DFT results

We ran r2SCANh, Reuss's bound, as under hydrostatic pressure on mullite-type PbAlO4B and found that its bulk modulus B is 81 GPa.
When calomel (HgCl) (r2SCAN+rVV10 optimized structure) is calculated with evGW0, the calculated Eg^dir is 4.71 eV.
When HgCdSBr [Cmmm] is calculated with HSE06+D3, the volume per atom is 26.2 Å^3/atom.
When rock-salt UN is calculated with revTPSS, the local spin moment on U is 1.05 μ_B. In experiments on it, the ordered moment is 0.75 μB (rocksalt, for U, neutron diffraction).